BaH4O2Br2 (space group C2/c) was studied in DFT-LDA, where its computed widest gap in the density of states around EF equals 4.250 eV and its computed energy of the lowest unoccupied state relative to the highest occupied state equals 4.250 eV.
Ruthenium substituting for magnesium (Ru_{Mg}) in wolframite-type MoMgO4 (1 in every 4 substituted) was studied in HSE, where its computed widest gap in the density of states around EF equals 1.986 eV and its computed energy of the lowest unoccupied state relative to the highest occupied state equals 1.595 eV. Experiment gives MoMgO4 (C2/m) an optical gap of 4.97 eV (the energy at which the edge's Urbach tails converge, from 100 to 500 K, by optical absorption, on a single crystal).
Within DD-r2SCANH, a neutral As-on-P antisite in Ga3AlP2As2 (space group Fmm2) (32-atom cell) is found to have a computed widest gap in the density of states around EF of 2.046 eV and a computed energy of the lowest unoccupied state relative to the highest occupied state of 2.046 eV.
MnCr2SnO6 (space group R3) was studied in HSE, where its computed widest gap in the density of states around EF equals 3.420 eV, its computed energy of the lowest unoccupied state relative to the highest occupied state equals 3.420 eV and its largest single-site spin moment (m_max) equals 4.344 μB.